Within DFT (LDA), zinc-blende SiGe is found to have a volume of 21 Å³/atom.

Experiment gives KAs4O6Cl (P6/mmm) a volume of 17.68 Å³/atom (diffraction). lucabindiite (KAs₄O₆Cl) was studied in PET-OMAD-S (machine-learned potential), where its volume equals 18 Å³/atom.